| formula | space group | case | functional | remark | result | lab value |
|---|---|---|---|---|---|---|
| Al7Sb5As2 | R3m | -2% biaxial strain in the (0001) plane | r2SCAN | - | computed band gap 0.95 eV | - |
| MgSnB4 (magnesium tin boride) | P6/mmm, #191 | - | mBEEF | - | formation energy 0.25 eV per atom | - |
| HfSnO4 (hafnium tin oxide) | Pmn21, #31 | +3% uniaxial strain along [001], other dimensions held | r2SCAN | - | computed smallest direct gap 2.763 eV | - |
| Co-Ru-Ag-Cu compound CoRuAgCu | Pmm2, #25 | - | LDA | - | computed band gap 0.00 eV | - |
| BaScO6I | P312 | - | HSE06 | doubtful: it includes the strain energy of another functional's geometry | formation energy -2.04 eV per atom | - |
| Mg-Pd compound MgPd3 | Pmmn, #59 | - | r2SCAN | - | computed band gap 0.00 eV | - |
| Y2OsPt3Si4 | P-4m2 | -2.4% biaxial strain in the (001) plane | PET-OMat-S (machine-learned potential) | - | energy relative to the unstrained cell 13.30 meV/atom; mean in-plane stress, positive in tension -5.361 GPa | - |
| Mg-Sc-Pt compound Mg2Sc2Pt3 | R-3m, #166 | -3% biaxial strain in the (0001) plane | r2SCAN | - | volume 18.1 Å³ per atom | - |
| 1T-hafnium disulfide | P-3m1, #164 | - | GW (G₀W₀@PBE) | - | computed smallest direct gap 2.922 eV | - |
| BaSiSb2O8 | C2/m, #12 | - | r2SCAN | - | mean electron effective mass 0.45 electron masses | - |
| CaPd3Si2 (calcium palladium silicide) | P6/mmm, #191 | - | r2SCAN | - | density of states within about 0.2 eV of the Fermi level 0.468 states/eV per atom; shear modulus (Hill average) 57.12 GPa; Young's modulus (Hill average) 149.6 GPa; elastic constant C11 183.0 GPa; elastic constant C12 80.86 GPa; elastic constant C13 103.6 GPa | - |
| Ru3Mo2C2N3 | R3m, #160 | at 16 GPa | AM05 | doubtful: the average over energy may be far from the value at the Fermi level itself, and can even change the other way | density of states within about 0.2 eV of the Fermi level 0.482 states/eV per atom | - |
| CdI2-type hafnium diselenide | - | - | r2SCAN+D3(BJ) | - | bulk modulus 35 GPa | - |
| RuAg2CuO4 | P2/m | - | PBEsol+DMFT | - | largest lasting moment of a d shell in the paramagnet 1.596 μB; largest instantaneous moment of a d shell 2.006 μB | - |
| Cr2AuSe4 | Fd-3m | - | r2SCAN | - | formation energy -0.61 eV per atom | - |
| Cu2HfZr2S8 (copper hafnium zirconium sulfide) | C2/m, #12 | - | LDA (VWN) | - | density of states within about 0.4 eV of the Fermi level 0.402 states/eV per atom | - |
| In2AlNSb2 | F222 | - | HSE06 | doubtful: it includes the strain energy of another functional's geometry | formation energy 0.37 eV per atom | - |
| C9H11ClN2O | P-1 | at 2 GPa | PET-OMAD-S+D3(BJ) (machine-learned potential) | - | volume 8.5 Å³ per atom | C9H11ClN2O (P-1) at ambient pressure: volume 10.41 Å³/atom (293 K, diffraction) |
| Mn-Cd-Al compound MnCdAl2 | I4/mmm, #139 | - | MACE-MPA-0 (machine-learned potential) | not the ground state | elastic constant C44 14.29 GPa; Poisson's ratio (Hill average) 0.356 | - |
| Mn-W-Fe compound Mn6WFe | Amm2, #38 | - | BEEF-vdW | doubtful | net magnetic moment 0.83 μB per atom | - |
| Cd2Ge2PAs3 | C2 | - | SevenNet-l3i5 (machine-learned potential) | - | volume 25.5 Å³ per atom | - |
| PtV2S6 | C2/m | at 6 GPa | LDA | - | density of states within about 0.2 eV of the Fermi level 0.216 states/eV per atom | - |
| Pb7SnS6Se2 | C2/m, #12 | -1% biaxial strain in the (100) plane | HSE06 | - | volume 26.7 Å³ per atom | - |
| anatase-type zirconia | - | - | N12 | - | energy relative to the Pbcn structure -17.62 meV/atom | - |
| Cr-Cu compound CrCu3 | I4/mmm, #139 | - | PBEsol | - | transverse speed of sound in a polycrystal 2.843 km/s; elastic Debye temperature 413.5 K | - |
| In2AlSb3 (indium aluminum antimonide) | Fmmm, #69 | - | HLE17 | - | computed band gap 0.00 eV | - |
| PuNTe | P4/nmm, #129 | +1% biaxial strain in the (001) plane | r2SCAN | - | net magnetic moment 1.15 μB per atom | - |
| Mn4TaNbO9 | P3c1 | - | PBEsol | - | volume 11.4 Å³ per atom | - |
| ordered Al0.25In0.75N | Amm2, #38 | - | HSE06 | - | volume 14.7 Å³ per atom | - |
| Ba2Ag2ZnO2Se2 | I4/mmm, #139 | - | r2SCAN | - | formation energy -1.59 eV per atom | - |
| Hf-Mn-Fe-Co compound Hf4Mn2Fe3Co3 | P-1, #2 | - | HSE06 | - | net magnetic moment 1.21 μB per atom | - |
| Mn-Cu-Ga compound Mn5CuGa4 | P4/mmm, #123 | - | GAM | - | density of states within about 0.2 eV of the Fermi level 0.751 states/eV per atom; spin polarisation near the Fermi level -41.17 %; largest spin moment on one atom 3.374 μB | - |